Simulation summary

Experiment gives Li (Im-3m) a plasma energy of 6.4 eV (by fitting optical data). When face-centered cubic lithium is calculated with r2SCAN, the density of states within about 0.4 eV of the Fermi level is 0.441 states/eV per atom, the Drude plasma energy (mean over directions) is 6.899 eV, the resistivity times mean free path, ρλ (mean over directions) is 9.598 10⁻¹⁶ Ω m² and the energy relative to the bcc structure is 1.62 meV/atom.
In the lab, unstrained TiN (Fm-3m) shows a volume of 9.51 Å³/atom (diffraction). When rock-salt TiN (space group Fm-3m) (+1% uniaxial strain along [111]) is calculated with SevenNet-l3i5 (machine-learned potential), the volume is 9.6 Å³ per atom.
When FeAg (space group P4/mmm) is calculated with PBEsol, the density is 9.574 g/cm³, the mean distance to the nearest neighbour is 2.667 Å, the mean distance from Ag to its 12 nearest neighbours is 2.720 Å and the mean distance from Fe to its 12 nearest neighbours is 2.720 Å.
We ran PBEsol on Zn4S3Se (space group P-43m) and found that its lowest optical phonon at the zone centre (negative if imaginary) is 83.56 cm⁻¹, its mean lattice thermal conductivity at 300 K is 20.84 W/(m K) and its mean lattice thermal conductivity at 300 K with a single isotope of each element is 22.23 W/(m K).
In experiments on unstrained ZnS (cubic, F-43m), the Debye temperature is 315 K (300 K). In experiments on unstrained ZnS (sphalerite, F-43m), the longitudinal speed of sound is 5.38 km/s (isotropic polycrystal average) and the transverse speed of sound is 2.56 km/s (mean value for mineral). We ran PBEsol on zinc-blende ZnS (space group F-43m) (+2.4% biaxial strain in the (001) plane) and found that its longitudinal speed of sound in a polycrystal is 5.361 km/s, its transverse speed of sound in a polycrystal is 2.871 km/s and its elastic Debye temperature is 354.8 K.
When SnCaN2 (space group R-3m) is calculated with AM05, the volume is 19.0 Å³ per atom.
When unstrained AlN (P63mc) is measured, the volume is 10.43 Å³/atom (diffraction). When wurtzite aluminum nitride (+1.5% uniaxial strain along [1-100]) is calculated with PBEsol, the volume is 10.5 Å³ per atom.
We ran PET-OMAD-S (machine-learned potential) on ordered KLiTe0.75S0.25 (space group I4mm) and found that its formation energy is -1.10 eV per atom.
We ran PET-OMAD-S (machine-learned potential) on matlockite-type BaFI (space group P4/nmm) and found that its lowest optical phonon at the zone centre (negative if imaginary) is 60.44 cm⁻¹.
We ran PBEsol on germanium monosulfide (space group R3m) and found that its shear modulus (Hill average) is 38.70 GPa, its Young's modulus (Hill average) is 93.13 GPa, its elastic constant C11 is 126.6 GPa, its elastic constant C12 is 28.47 GPa, its elastic constant C13 is 32.51 GPa and its elastic constant C33 is 58.86 GPa.
We ran MS2 on rock-salt strontium telluride (space group Fm-3m) (at 0.5 GPa) and found that its mean electron effective mass is 0.35 electron masses.
When dicalcium germanide (space group Fm-3m) is calculated with LDA, the calculated smallest direct gap is 0.512 eV.
Experimentally, unstrained Pt (Fm-3m) has a plasma energy of 6.6 eV (300 K, infrared Drude fit). We ran PBEsol on face-centered cubic platinum (+3% uniaxial strain along [110]) and found that its density of states within about 0.2 eV of the Fermi level is 1.716 states/eV per atom, its mean Fermi velocity is 4.407 10⁵ m/s, its Drude plasma energy (mean over directions) is 8.905 eV, its resistivity times mean free path, ρλ (mean over directions) is 3.578 10⁻¹⁶ Ω m², its energy relative to the unstrained cell is 5.329 meV/atom and its uniaxial stress, positive in tension is 3.234 GPa.
We ran PBEsol on ordered Cd0.5Hg0.5Se (space group R3m) and found that its shear modulus (Hill average) is 14.70 GPa, its Young's modulus (Hill average) is 40.28 GPa, its elastic constant C11 is 76.93 GPa, its elastic constant C12 is 42.20 GPa, its elastic constant C13 is 36.93 GPa and its elastic constant C33 is 80.54 GPa.
Experiment gives InSb (F-43m) a transverse speed of sound of 1.91 km/s (293 K) and a Debye temperature of 202 K. We ran PET-OMAD-S (machine-learned potential) on wurtzite indium antimonide (started as Cmc21) and found that its transverse speed of sound in a polycrystal is 1.843 km/s and its elastic Debye temperature is 188.4 K.
Measurements on AlAg (R-3m) find a volume of 17.18 Å³/atom (diffraction). We ran EAM (force field) on AlAg (space group P213) and found that its volume is 17.5 Å³ per atom.
We ran PBEsol on epsilon-FeSi (space group P213) (at 1.5 GPa) and found that its volume is 10.6 Å³ per atom.
When TaHf2C2N (space group P-3m1) is calculated with PBEsol, the elastic constant C33 is 521.4 GPa, the elastic constant C44 is 231.7 GPa, the Poisson's ratio (Hill average) is 0.217, the longitudinal speed of sound in a polycrystal is 6.386 km/s, the transverse speed of sound in a polycrystal is 3.839 km/s and the elastic Debye temperature is 560.2 K.
We ran PBEsol on ZrAlC2 (space group R-3m) and found that its density is 5.224 g/cm³, its mean distance to the nearest neighbour is 2.230 Å, its lattice constant a is 3.245 Å, its lattice constant c is 14.87 Å and its mean distance from the Zr site to its 6 nearest neighbours is 2.282 Å.
When AlYScN3 (space group P3m1) is calculated with PET-MAD-S 1.6 (machine-learned potential), the lowest optical phonon at the zone centre (negative if imaginary) is 151.5 cm⁻¹, the mean lattice thermal conductivity at 300 K is 6.233 W/(m K), the lattice thermal conductivity across the c axis at 300 K is 5.823 W/(m K), the lattice thermal conductivity along the c axis at 300 K is 7.053 W/(m K) and the mean lattice thermal conductivity at 300 K with a single isotope of each element is 6.234 W/(m K).
When ordered Cd0.5Hg0.5S (space group P-4m2) is calculated with PBEsol, the lowest optical phonon at the zone centre (negative if imaginary) is 34.00 cm⁻¹.
When RuNiAl2 (space group Fm-3m) is calculated with LDA, the volume is 12.2 Å³ per atom.
In experiments on unstrained YRbS2 (R-3m), the volume is 26.95 Å³/atom (302 K, diffraction). We ran PBEsol on YRbS2 (space group R-3m) (-3% biaxial strain in the (0001) plane) and found that its volume is 25.3 Å³ per atom.
When D022 titanium trialuminide (+0.8% uniaxial strain along [001]) is calculated with r2SCAN, the resistivity times mean free path, ρλ (in the basal plane) is 13.79 10⁻¹⁶ Ω m², the resistivity times mean free path, ρλ (along c) is 15.50 10⁻¹⁶ Ω m², the energy relative to the unstrained cell is 0.721 meV/atom and the uniaxial stress, positive in tension is 1.794 GPa.